Computed values

[PBE] NaLaHf2O6 (Fm-3m): volume = 13.8 Å³/atom
[PBE] GeSi4C4Sn (Imm2, No. 44), (001) biaxial strain, ε = +2%: volume = 13.5 Å³/atom
[PBEsol] PbSiGe6 (Amm2, No. 38), +1.6% uniaxial deformation along [010], cell otherwise fixed: energy relative to the unstrained cell = 2.428 meV/atom, uniaxial stress, positive in tension = 1.632 GPa
[SCAN] BiGaSe2Te, two-dimensional (2D) nanosheet, in the BiSbSe2Te lattice (remark: doubtful): ionization energy = 6.15 eV
[r²SCAN] anduoite (ruthenium diarsenide): shear modulus (Hill average) = 119.6 GPa, Young's modulus (Hill average) = 288.4 GPa, Poisson's ratio (Hill average) = 0.205, longitudinal speed of sound in a polycrystal = 6.258 km/s, transverse speed of sound in a polycrystal = 3.811 km/s
[r²SCAN] Y2MoCrO7 (Imma, No. 74): net magnetic moment = 0.36 μB/atom
[PBEsol] Ga4Al2N3As3 (P3m1, No. 156): density of states within about 0.4 eV of the Fermi level = 0.085 states/eV per atom
[PBEsol] BaZrPb2Se7 (Imma), at 4.5 GPa: volume = 27.5 Å³/atom
[LDA] CuO, sheet: density of states within about 0.4 eV of the Fermi level = 0.487 states/eV per atom
[MACE-MPA-0 (machine-learned potential)] NbZrO4 (P-4m2, No. 115), (110) biaxial strain, ε = -1%: energy relative to the unstrained cell = 2.693 meV/atom, mean in-plane stress, positive in tension = -3.907 GPa
[r2SCAN+rVV10] tantalum carbide (P63/mmc, No. 194) (remark: doubtful): mean Fermi velocity = 6.232 10⁵ m/s
[AM05] manganese bismuth (P63/mmc, No. 194), (11-20) plane strained biaxially by -2.25%, remaining dimensions unchanged: density of states within about 0.2 eV of the Fermi level = 0.568 states/eV per atom, mean Fermi velocity = 4.872 10⁵ m/s, spin polarisation near the Fermi level = -3.42 %, largest spin moment on one atom = 3.282 μB, energy relative to the unstrained cell = 11.71 meV/atom, mean in-plane stress, positive in tension = -3.908 GPa; vs experimental value: MnBi (P63/mmc): ordered moment 3.9 μB (for Mn, at 5 K, by neutron diffraction, on a single crystal)
[PBE] InGa3Al2P6 (Pm, No. 6), +0.5% [010] uniaxial strain: volume = 21.7 Å³/atom
[LDA] ordered GaSe0.25S0.75 (P3m1, No. 156): hole mass (harmonic mean over directions) = 0.309 m_e
[LDA] ordered HgS0.5Se0.5 (Cm, No. 8): volume = 26.4 Å³/atom
[PBE] In5NP3As (Cc, No. 9), Cc-ordered, unlike-pair fraction 42%: formation energy = -0.10 eV/atom